Calculated properties

At the rev-vdW-DF2 level, titanium disulfide (TiS2) in Cmce shows a mean atomic volume of 20 A^3/atom. When TiS2 (C2/m) is measured, the volume is 39.12 Å³/atom (diffraction).